DFT results

SCAN gives PrH2 in Fm-3m a V/N of 14 Å^3/atom. Experiment gives it a volume of 13.99 Å³/atom (diffraction). DFT-HSE06 gives ilmenite NaBiO3 in R-3 a V/N of 14 Å^3/atom. In the lab, it shows a volume of 14.30 Å³/atom (diffraction). r2SCAN0 predicts that PrNi in Cmcm has a V/N of 22 Å^3/atom. Measurements on it find a volume of 22.06 Å³/atom (diffraction). r2SCAN+rVV10 gives t-ZrO2 a V/N of 11 Å^3/atom. As measured, ZrO2 (P42/nmc) has a volume of 11.13 Å³/atom (diffraction). DFT-r2SCAN predicts that calcite-type FeBO3 in R-3c has a V/N of 9 Å^3/atom. Experimentally, it has a volume of 8.95 Å³/atom (diffraction). optB88-vdW gives CaC2 in I4/mmm a V/N of 16 Å^3/atom. In experiments on CaC2 (P-1), the volume is 16.32 Å³/atom (diffraction). HSEsol gives CsBiGeS4 in P21/c a V/N of 28 Å^3/atom. Measurements on it find a volume of 28.72 Å³/atom (153 K, diffraction). PBE0 gives InPS4 in I-4 a V/N of 25 Å^3/atom. As measured, it has a volume of 23.87 Å³/atom (diffraction). vdW-DF3-opt2 gives NiSO4·H2O in C2/c a V/N of 9 Å^3/atom. Experiment gives it a volume of 9.49 Å³/atom (113 K, diffraction). SCAN gives LaAu in Pnma a V/N of 27 Å^3/atom. r2SCAN+D4 predicts that Ni3P in I-4 has a V/N of 11 Å^3/atom. In experiments on Ni3P (I-4), the volume is 10.98 Å³/atom (diffraction). B3LYP predicts that Na3Sn2ClF6 in R-3c has a V/N of 19 Å^3/atom. HSEsol predicts that BaNiF4 in Cmc21 has a V/N of 14 Å^3/atom. Experiment gives BaNiF4 (Cmc21) a volume of 14.59 Å³/atom (296 K, diffraction). rev-vdW-DF2 gives CsYCdSe3 in Cmcm a V/N of 31 Å^3/atom. As measured, it has a volume of 30.91 Å³/atom (153 K, diffraction). DFT-PBEsol gives chalcopyrite TlCuSe2 a V/N of 25 Å^3/atom. Experimentally, it has a volume of 24.81 Å³/atom (diffraction). DFT-r2SCAN predicts that LaAl in Cmcm has a V/N of 27 Å^3/atom. r2SCANh gives TlAsSe2 in P21/c a V/N of 29 Å^3/atom. When TlAsSe2 (P21/c) is measured, the volume is 27.29 Å³/atom (293 K, diffraction). vdW-DF3-opt2 predicts that matlockite-type PbBrF has a V/N of 22 Å^3/atom. In the lab, it shows a volume of 22.10 Å³/atom (diffraction). r2SCAN0 gives cubic perovskite SrGeO3 a V/N of 11 Å^3/atom. In experiments on SrGeO3 (C2/c), the volume is 15.91 Å³/atom (293 K, diffraction). optB88-vdW predicts that EuBiW2O9 in Pnma has a V/N of 14 Å^3/atom. When it is measured, the volume is 13.99 Å³/atom (293 K, diffraction). DFT-r2SCAN predicts that Rb4Ge(P2Se6)2 in Pca21 has a V/N of 32 Å^3/atom. Experiment gives it a volume of 30.18 Å³/atom (293 K, diffraction). r2SCANh predicts that B4 ZnO has a V/N of 12 Å^3/atom. In experiments on it, the volume is 11.90 Å³/atom (293 K, diffraction). DFT-PBEsol gives β-PbO2 in P42/mnm a V/N of 14 Å^3/atom. Measurements on it find a volume of 13.88 Å³/atom (diffraction). revTPSS predicts that PbCrO4 in P21/c has a V/N of 15 Å^3/atom. Experimentally, it has a volume of 14.67 Å³/atom (diffraction). AM05 predicts that antifluorite Mg2Sn in Fm-3m has a V/N of 26 Å^3/atom. Experiment gives it a volume of 25.73 Å³/atom (diffraction). r2SCANh predicts that monoclinic NiP2 in C2/c has a V/N of 15 Å^3/atom. In experiments on it, the volume is 14.59 Å³/atom (diffraction). DFT-r2SCAN gives BaHgS2 in Pmc21 a V/N of 29 Å^3/atom. Measurements on it find a volume of 27.86 Å³/atom (296 K, diffraction). revPBE+D3 gives double perovskite Ca2AlNbO6 a V/N of 11 Å^3/atom. PET-OMat (a learned potential that was trained on PBE), at its own relaxed structure and not DFT's predicts that Fe2MnGa in Fm-3m (remark: in space group I4/mmm) has a V/N of 12 Å^3/atom. BLYP gives CaFe4Sb12 in Im-3 a V/N of 25 Å^3/atom. revPBE+D3 gives beta-NaFeO2-type ZnGeN2 a V/N of 11 Å^3/atom. In experiments on it, the volume is 11.40 Å³/atom (diffraction). r2SCAN+rVV10 gives rock-salt SrSe a V/N of 30 Å^3/atom. Experiment gives it a volume of 30.23 Å³/atom (diffraction).